Simulation summary

## NiZnTi2O6 [R3]
SevenNet-0 (machine-learned potential) results
frequency of the lowest Γ-point optical mode (negative values denote imaginary frequencies): 125.8 cm⁻¹

## beta-silicon nitride, -0.8% biaxial strain in the (11-20) plane
PBEsol results
frequency of the lowest Γ-point optical mode (negative values denote imaginary frequencies): 172.5 cm⁻¹
ε∞ (isotropic average): 4.304
lab value: unstrained Si3N4 (P63/m): electronic permittivity 4

## B2NSb [P-6m2]
LDA results
frequency of the lowest Γ-point optical mode (negative values denote imaginary frequencies): -329.0 cm⁻¹

## GaAl2N2Sb [P21]
PET-OMat-S (machine-learned potential) results
frequency of the lowest Γ-point optical mode (negative values denote imaginary frequencies): 96.86 cm⁻¹

## Ga2AlAs3 [Imm2], +1.6% biaxial strain in the (001) plane, other dimensions held
PET-OMat-S (machine-learned potential) results
frequency of the lowest Γ-point optical mode (negative values denote imaginary frequencies): 78.19 cm⁻¹

## TaNbSe8 [P422]
PET-OMat-S (machine-learned potential) results
frequency of the lowest Γ-point optical mode (negative values denote imaginary frequencies): 98.26 cm⁻¹

## zinc indium sulfide, two-dimensional structure
PBE results
frequency of the lowest Γ-point optical mode (negative values denote imaginary frequencies): 20.40 cm⁻¹

## ZrNbSe2Te2 [P2/m]
PBEsol results
frequency of the lowest Γ-point optical mode (negative values denote imaginary frequencies): 91.35 cm⁻¹

## Ni3Pd [Fm-3m], at 2 GPa
PBE results
frequency of the lowest Γ-point optical mode (negative values denote imaginary frequencies): 169.6 cm⁻¹

## PbGe9 [Imm2]
GFN1-xTB (tight binding) results
frequency of the lowest Γ-point optical mode (negative values denote imaginary frequencies): 30.14 cm⁻¹

## NbMoAl10 [R-3]
PET-OMat-S (machine-learned potential) results
frequency of the lowest Γ-point optical mode (negative values denote imaginary frequencies): 147.7 cm⁻¹

## GeSc2Sb2Te7 [P3m1]
rVV10 results
frequency of the lowest Γ-point optical mode (negative values denote imaginary frequencies): 18.44 cm⁻¹

## InGaPAs [R3m], -0.75% biaxial strain in the (0001) plane
PET-MAD-S 1.6 (machine-learned potential) results
frequency of the lowest Γ-point optical mode (negative values denote imaginary frequencies): 59.55 cm⁻¹

## WNbMo2 [Fm-3m]
MACE-MPA-0 (machine-learned potential) results
frequency of the lowest Γ-point optical mode (negative values denote imaginary frequencies): 174.2 cm⁻¹

## ZrMoS4 [P-6m2]
GFN1-xTB (tight binding) results
remark: doubtful: it relaxed to a cell whose proportions differ from the given one's by over 8%
frequency of the lowest Γ-point optical mode (negative values denote imaginary frequencies): 25.06 cm⁻¹

## Li2GeCrS6 [R3]
PET-OMat-S (machine-learned potential) results
frequency of the lowest Γ-point optical mode (negative values denote imaginary frequencies): -83.56 cm⁻¹